When Ag4TeO5 (C2/c) is calculated with DFT (r2SCAN), the magnetic moment is 0.00 μB per atom. When CuFeRh2O5 (Cmc21) is calculated with r2SCAN+U+rVV10, the volume is 10.3 A^3/atom. We ran DFT (r2SCAN) on the (111) surface of LiCN (Cmcm, No. 63) and found that its surface energy is 0.47 J/m^2. We ran G0W0 with spin-orbit coupling on BiVO4 (bismuth vanadium oxide) (P2_1/m, No. 11) and found that its theoretical VBM–CBM gap is 3.62 eV. We ran DFT (r2SCAN) on zinc-blende MnSb and found that its maximum on-site magnetic moment is 4.12 μB, its magnetisation μ_0M is 0.78 T, its spin polarization ratio at the Fermi energy (absolute value) is 100 % and its energy of the lowest non-ferromagnetic order relative to the ferromagnetic state is 71 meV per magnetic atom. In the lab, MnSb (NiAs type, P63/mmc) shows an ordered moment of 3.3 μB (powder, for Mn, 293 K, magnetic form factor extrapolated to zero scattering vector, neutron diffraction). In the lab, MnSb (P63/mmc) shows a saturation magnetisation of 0.892 T (298 K). We ran DFT (r2SCAN) on CoPd5Pb4Se4 (P2/m) and found that its crystal density is 9.62 g/cm3, its decomposition energy ΔE_d (compound minus competing phases) is 47 meV per atom, its cohesive energy E_c is 3.73 eV per atom and its DOS(E_F) is 0.18 per eV per atom. When the (001) surface of CaPb2SnPo2Te2 (Pmmm, No. 47) is calculated with r2SCAN+rVV10, the surface energy is 0.37 J/m^2. When SbTeCl (F-43m) is calculated with rev-vdW-DF2, the ΔH_f is -0.47 eV per atom. When YFe2Ge2 (yttrium iron germanide) (I4/mmm, No. 139) is calculated with DFT (r2SCAN), the volume is 16.7 A^3/atom. We ran DFT (r2SCAN) on TiCrGe (titanium chromium germanide) (Pnma, No. 62) and found that its crystal density is 6.29 g/cm3, its cohesive energy E_c is 4.46 eV per atom and its DOS(E_F) is 0.526 per eV per atom. We ran DFT (r2SCAN) on Mo3N4 (molybdenum nitride) (C2/m, No. 12) and found that its magnetic moment is 0.00 μB per atom. When CoTiW2S6 (cobalt titanium tungsten sulfide) (P312, No. 149) is calculated with r2SCAN+rVV10 (remark: the magnetic order is undecided), the maximum on-site magnetic moment is 0.98 μB, the magnetisation μ_0M is 0.04 T, the spin polarization ratio at the Fermi energy (absolute value) is 27 % and the energy of the lowest non-ferromagnetic order relative to the ferromagnetic state is 0.0 meV per magnetic atom. We ran r2SCAN+rVV10 on Mo2Se5 (P1) and found that its crystal density is 5.83 g/cm3, its decomposition energy ΔE_d (compound minus competing phases) is 27 meV per atom and its cohesive energy E_c is 4.26 eV per atom. We ran DFT (r2SCAN) on the (114) surface of RhB (rhodium boride) (I4_1md, No. 109) and found that its surface energy is 1.71 J/m^2. When PbBe(CO3)2 (C2, No. 5) is calculated with hybrid DFT (HSE06), the theoretical VBM–CBM gap is 5.63 eV. We ran DFT (r2SCAN) on Hf2Zr2Mo3Mn5 intermetallic (P-6m2, No. 187) and found that its crystal density is 8.96 g/cm3, its decomposition energy ΔE_d (compound minus competing phases) is 15 meV per atom, its cohesive energy E_c is 4.92 eV per atom and its DOS(E_F) is 0.80 per eV per atom. When Ti2Ge3SiF18 (P-1, No. 2) (start: r²SCAN) is calculated with G0W0@r2SCAN, the minimum direct gap from r²SCAN-based G₀W₀ is 7.88 eV and the energy of the minimum direct gap above E_g in r²SCAN-based G₀W₀ is 0.00 eV. We ran DFT (r2SCAN) on Ca3Pm3TlCSbN (P4mm, No. 99) and found that its ΔH_f is -0.86 eV per atom. When AuRuO2 (C2/m) is calculated with DFT (r2SCAN), the maximum on-site magnetic moment is 0.97 μB, the magnetisation μ_0M is 0.01 T and the spin polarization ratio at the Fermi energy (absolute value) is 1 %. When monoclinic LaVO4 (spin-restricted) is calculated with r2SCANh, the theoretical VBM–CBM gap is 4.91 eV. Experiment gives LaVO4 (monoclinic monazite, P21/c) a band gap of 3.4 eV (powder, 300 K, diffuse reflectance). We ran DFT (r2SCAN) on CuTaO3 (copper tantalum oxide) (C2/m, No. 12) and found that its crystal density is 7.07 g/cm3, its decomposition energy ΔE_d (compound minus competing phases) is 42 meV per atom and its cohesive energy E_c is 6.35 eV per atom. We ran DFT (r2SCAN) on YRhWO6 (yttrium rhodium tungsten oxide) (P-1, No. 2) and found that its ΔH_f is -2.31 eV per atom. We ran DFT (r2SCAN) on Ba5Mo3Tc2O15 (R-3m) and found that its magnetic moment is 0.00 μB per atom. We ran DFT (r2SCAN) on BeSnAsP (Cc, No. 9) and found that its ΔH_f is -0.27 eV per atom.